First-principles data

We ran PET-OMat-S (machine-learned potential) on Al4Cu15 in P4/mmm (+3% (001) biaxial strain) and found that its volume per atom is 12.8 Å³ per atom.
When CdO in F-43m is calculated with GGA-PBEsol, the bulk modulus is 105 GPa. In experiments on CdO (monteponite, Fm-3m), the bulk modulus is 148 GPa (isothermal).
We ran PET-MAD-S 1.6 (machine-learned potential) on Nb2Zr3C5 in I4/mmm (10 GPa) and found that its volume per atom is 11.8 Å³ per atom.
When Ga4TeSe2S in P3m1 is calculated with LDA, the formation enthalpy is -0.50 eV/atom.
When Li2TaSbO6 in R3 is calculated with MACE-MPA-0 (machine-learned potential), the second-order elastic constant C44 is 109.5 GPa, the VRH Poisson's ratio is 0.199, the aggregate compressional wave velocity V_P is 6.252 km/s, the S-wave velocity of the polycrystalline material is 3.833 km/s and the Debye temperature (elastic) is 569.3 K.
We ran GGA-PBE on Al6Fe5VLu in Imm2 and found that its volume per atom is 14.1 Å³ per atom.
When TiHf2SiO8 in Cmm2 (-1% (100) biaxial strain) is calculated with PET-OMat-S (machine-learned potential), the E_strained − E_unstrained is 4.053 meV per atom and the ⟨σ_∥⟩ (tension positive) is -6.098 GPa.
When Ni3Pd in Fm-3m (12 GPa) is calculated with PET-OMat-S (machine-learned potential), the volume per atom is 11.4 Å³ per atom.
When HfSnS4 in Imma (-2.25% biaxial strain in the (010) plane, other dimensions held) is calculated with GGA-PBE, the E_strained − E_unstrained is 7.905 meV per atom and the ⟨σ_∥⟩ (tension positive) is -2.389 GPa.
When V4BaK2O12 in I-4 is calculated with r²SCAN, the largest local spin magnetic moment μ_spin is 0.000 μ_B.
We ran r2SCAN0 on Sc2YLaO6 in P-6m2 and found that its computed min. direct gap is 5.915 eV.
We ran GGA-PBEsol on Al8MoTi3 in Imm2 (-2% uniaxial deformation along [100]) and found that its volume per atom is 15.3 Å³ per atom.
We ran rev-vdW-DF2 on Ti2MoSe6 in C2/m (fixed MoSn2Se6 cell) and found that its DOS near E_F (about ±0.2 eV) is 0.544 states/eV per atom, its spin polarization near the Fermi level is 62.12 % and its largest local spin magnetic moment μ_spin is 1.597 μ_B.
When β′-ZnAg is calculated with PET-OMAD-S (machine-learned potential), the volume per atom is 15.1 Å³ per atom. When ZnAg (Pm-3m) is measured, the volume is 15.72 Å³/atom (diffraction).
We ran GGA-PBE on WC in P63mc (remark: doubtful) and found that its Fermi-surface average of v_F is 3.324 10⁵ m/s.
We ran GGA-PBEsol on rhombohedral NiS (+2% (0001) biaxial strain) and found that its DOS near E_F (about ±0.2 eV) is 0.495 states/eV per atom, its E_strained − E_unstrained is 7.735 meV per atom and its ⟨σ_∥⟩ (tension positive) is 4.680 GPa.